Calculated properties

tetragonal CuAs2O4 in P42/mbc, tetragonal / PBE+D3 / isotropic modulus of rigidity 9.62 GPa / E (polycrystalline average) 26.2 GPa / Poisson's ratio (polycrystalline average) 0.359 / elastic stiffness coefficient c11 29.8 GPa / elastic stiffness coefficient c12 27.2 GPa / elastic stiffness coefficient c13 15.8 GPa
rhombohedral Bi2Te3 in R-3m / BLYP (remark: it relaxed far from the starting structure; without LO-TO splitting) / top zone-centre optical mode 130 cm-1; vs lab value: highest zone-centre phonon = 132.1 cm⁻¹ (Raman)
LaB6 in Pm-3m / r2SCAN0 / volume 10 Å³ per atom; vs lab value: volume = 10.26 Å³/atom (diffraction)
trigonal Cs2HfF6 in P-3m1, trigonal / r2SCAN0 (remark: without LO-TO splitting) / top zone-centre optical mode 595 cm-1
alpha-Tb / MS2 / a-axis lattice constant 3.572 Å / c-axis lattice parameter 5.576 Å; vs lab value: a = 3.599, c = 5.696 Å
monoclinic Ca4GdO(BO3)3 in Cm, monoclinic / AM05 / a-axis lattice constant 8.070 Å / b 15.993 Å / c-axis lattice parameter 3.544 Å / β 101.28 degrees; vs lab value: a = 8.105, b = 16.032, c = 3.56 Å (295 K, powder XRD, on the paper's own axes)
Cu2SnS3 in Cc / GGA-PBE (remark: without LO-TO splitting) / top zone-centre optical mode 330 cm-1
fluorite CeO2 / optB88-vdW / incompressibility 178 GPa; vs lab value: bulk modulus = 220 GPa (fluorite)